DFT results

PBE run on Pb4S2SeTe (space group Pmm2) (remark: doubtful: the gap is so narrow that the bands may be inverted) finished: hole mass (harmonic mean over directions) = 0.344 m_e
PBEsol+U run on MgZnO2 (magnesium zinc oxide) (space group P3m1) finished: mean electron mass = 0.26 electron masses
PBEsol run on CsCl-type FeCo finished: volume = 11.1 Å³ per atom [lab value: volume 11.66 Å³/atom (diffraction)]
PET-OMat-S+D3(BJ) (machine-learned potential) run on BiSb3S6 (space group R3m) finished: shear modulus (Hill average) = 19.67 GPa, Young's modulus (Hill average) = 49.95 GPa, elastic constant C11 = 80.26 GPa, elastic constant C12 = 27.33 GPa, elastic constant C13 = 22.45 GPa, elastic constant C33 = 40.55 GPa
HSE06 run on CaNa2ZrS4 (calcium sodium zirconium sulfide) (space group Pc), keeping the CaCu2ZrS4 lattice finished: calculated smallest direct gap = 2.317 eV
PBEsol run on SiGe (space group I-4m2) (remark: without LO-TO splitting) finished: top optical phonon = 259 cm⁻¹ [lab value: Si0.5Ge0.5 (diamond-type random alloy, Fd-3m): highest zone-centre phonon 490 cm⁻¹ (film, 300 K, Raman scattering)]
HSE06 run on Zr2S3Se, two-dimensional crystal finished: ionization potential = 6.54 eV
PBEsol run on Al4Sb3P (space group P-43m), P-42m ordering finished: lattice constant a = 5.989 Å, density = 3.898 g/cm³, mean distance to the nearest neighbour = 2.518 Å
GW (G₀W₀@PBE) run on AgI-IV, (001) plane strained biaxially by +3% finished: calculated band gap = 2.16 eV [lab value: unstrained AgI (phase not stated): band gap 2.8 eV (direct)]
PBEsol run on Ti2RhCu (space group P4/mmm) finished: volume = 14.2 Å³ per atom
MACE-MPA-0 (machine-learned potential) run on BaPbZr2O6 (barium lead zirconium oxide) (space group Cmmm) finished: elastic Debye temperature = 452.8 K
PBE run on Zr2Se3Te, two-dimensional crystal finished: ionization potential = 5.66 eV
r2SCAN run on In2Al4As4BiP (space group P3m1), 3 GPa finished: change in volume = -4.317 %
r2SCAN run on Y2Pb2O7 (yttrium lead oxide) (space group Fd-3m) finished: energy of formation = -2.05 eV per atom
PBE+U run on La2CdVO6 (lanthanum cadmium vanadium oxide) (space group P2_1/c) finished: lattice constant a = 5.638 Å, lattice constant b = 5.951 Å, lattice constant c = 9.901 Å, β of the conventional cell = 124.3 °
AM05 run on InAl5N6 (indium aluminum nitride) (space group P3m1) finished: calculated smallest direct gap = 1.516 eV
PBE run on 2H-GaCuO2, (0001) plane strained biaxially by -1% finished: volume = 11.3 Å³ per atom [lab value: unstrained GaCuO2 (R-3m): volume 11.32 Å³/atom (diffraction)]
r2SCAN run on Cu2CoZr2F14 (copper cobalt zirconium fluoride) (space group C2/m) finished: net moment = 0.16 μB per atom
r2SCAN run on Al5GaPAs5 (space group Cm), keeping the InAl5PAs5 lattice (remark: doubtful) finished: mean electron mass = 0.33 electron masses
PBEsol run on Bi2ScFeO6 (bismuth scandium iron oxide) (space group R3), (11-20) plane strained biaxially by +2% finished: volume = 13.2 Å³ per atom
PBE run on Ti2NbS2Se4 (space group P3m1), on the lattice of Ti2VS2Se4 finished: density of states within about 0.2 eV of the Fermi level = 0.415 states/eV per atom
PBEsol run on Mg5ZnO6 (magnesium zinc oxide) (space group Cmmm) finished: mean electron mass = 0.31 electron masses
PBEsol run on Y2MnNiPb2 intermetallic (space group P-4m2) finished: energy of formation = -0.29 eV per atom
LDA run on GeSiO4 (space group Fmmm), 12 GPa finished: calculated smallest direct gap = 4.619 eV
PBE+D3 run on Ga8As5Sb3 (space group Cm) (remark: doubtful: it includes the strain energy of another functional's geometry) finished: energy of formation = -0.26 eV per atom
PBE+U run on NaCoCrF6 (sodium cobalt chromium fluoride) (space group P4_2nm) finished: largest spin moment on one atom = 2.940 μB
PBEsol run on PdPb2 intermetallic (space group I4/mcm), 1 GPa finished: calculated band gap = 0.00 eV [lab value: PdPb2 (I4/mcm) at ambient pressure: band gap 0 eV (a metal, no gap)]
RPBE run on InGa2As3 (space group P3m1) finished: volume = 26.5 Å³ per atom
PBEsol run on Sn2GeSiS8 (space group Cmm2) finished: density of states within about 0.4 eV of the Fermi level = 0.204 states/eV per atom
PW91 run on Sn3GeO8 (space group Pmm2) (remark: doubtful: it includes the strain energy of another functional's geometry) finished: energy relative to the Immm order = 6.528 meV/atom
GW (G₀W₀@PBE) run on AlN (aluminum nitride) finished: calculated smallest direct gap = 5.794 eV [lab value: band gap 6.2 eV (2H, 300 K)]
LDA run on RuCoNi2 intermetallic (space group Cc) finished: density of states within about 0.2 eV of the Fermi level = 1.585 states/eV per atom, spin polarisation near the Fermi level = -28.06 %, largest spin moment on one atom = 1.445 μB